Benchmark for CuPO3F·2H2O (P21/c)

Volume
- calculated, r2SCAN+rVV10: 9.99 Å³/atom
- calculated, r2SCAN+U+rVV10: 10.01 Å³/atom
- experiment: 10.51 Å³/atom (293 K, diffraction)